{"formula": "Rh5Ni", "sg": "P4/mmm", "xc": "AM05", "N(E) within ~0.2 eV of EF [states/eV per atom]": 1.445}
{"formula": "GaAl2N3", "sg": "P4/nmm", "experiment": "GaAl2N3 (alloy, P63mc): band gap 4.87 eV (film, optical transmittance and reflectance)", "xc": "HSE06", "theoretical band-gap energy [eV]": 3.77}